Computed values

With DFT (LDA), we obtain for Pt3CdO6 (Cmmm) (remark: doubtful: it includes the strain energy of another functional's geometry) a ΔE<sub>f</sub> of -1.00 eV per atom.
Calculations on SnSSe (#160) with DFT-PBE yield a calculated bandgap energy of 0.56 eV. Experiment gives SnSSe (alloy, P-3m1) a band gap of 1.59 eV (nanostructure, diffuse reflectance).
Calculations on SnZnO2 (Pm) with DFT-PBE yield a volume of 16.1 A^3/atom.
Calculations on AlIn<sub>5</sub>P<sub>4</sub>As<sub>2</sub> (#156) with DFT-r2SCAN yield an a-axis length of 4.162 Å, a lattice constant c of 20.54 Å, a density of 4.714 g/cm³, a nearest-neighbor distance averaged over all atoms of 2.524 Å, a shortest Al–neighbor distance in the first coordination shell of 2.373 Å and a longest center-to-vertex distance in the Al coordination polyhedron of 2.519 Å.
Calculations on BiSbSeTe<sub>2</sub> (#44) with MACE-MPA-0 (machine-learned potential) yield a volume of 31.7 A^3/atom.
With DFT-r2SCAN, we obtain for Al<sub>3</sub>In<sub>3</sub>P<sub>3</sub>Sb<sub>2</sub>As (#39) a ΔE<sub>f</sub> of -0.41 eV per atom.
Calculations on FeSc<sub>2</sub>NaO<sub>6</sub> (#148) with SevenNet-l3i5 (machine-learned potential) yield a lowest Γ-point phonon frequency excluding acoustic modes (imaginary reported as negative) of 86.11 cm⁻¹.
Calculations on Na<sub>2</sub>K<sub>2</sub>H<sub>4</sub>SeS<sub>3</sub> (#8) ([100]–[010] shear strain: +4.5%) with DFT-r2SCAN yield an energy relative to the unstrained structure of 1.912 meV/atom and a σ<sub>shear</sub> of 0.651 GPa.
Calculations on SnSiO4 (I41md) with MACE-MPA-0 (machine-learned potential) yield a volume of 10.3 A^3/atom.
Calculations on Hf<sub>3</sub>Si<sub>3</sub>N<sub>8</sub> (#146) (constrained to the Hf<sub>3</sub>Ge<sub>3</sub>N<sub>8</sub> lattice) with DFT-PBEsol yield a static relative permittivity of 14.8.
With rev-vdW-DF2, we obtain for GeF<sub>2</sub> (#62) (under uniaxial strain of +3% in the [010] direction, other dimensions fixed) (remark: doubtful) a direction-averaged hole mass m<sub>h</sub> (harmonic mean) of 5.774 mₑ.
With DFT-PBEsol, we obtain for Mo<sub>3</sub>WNb (#42) ((001)-plane biaxial strain: +1%) a DOS near E<sub>F</sub> (about ±0.2 eV) of 0.511 states/eV per atom and an average in-plane stress (tensile positive) of 4.135 GPa.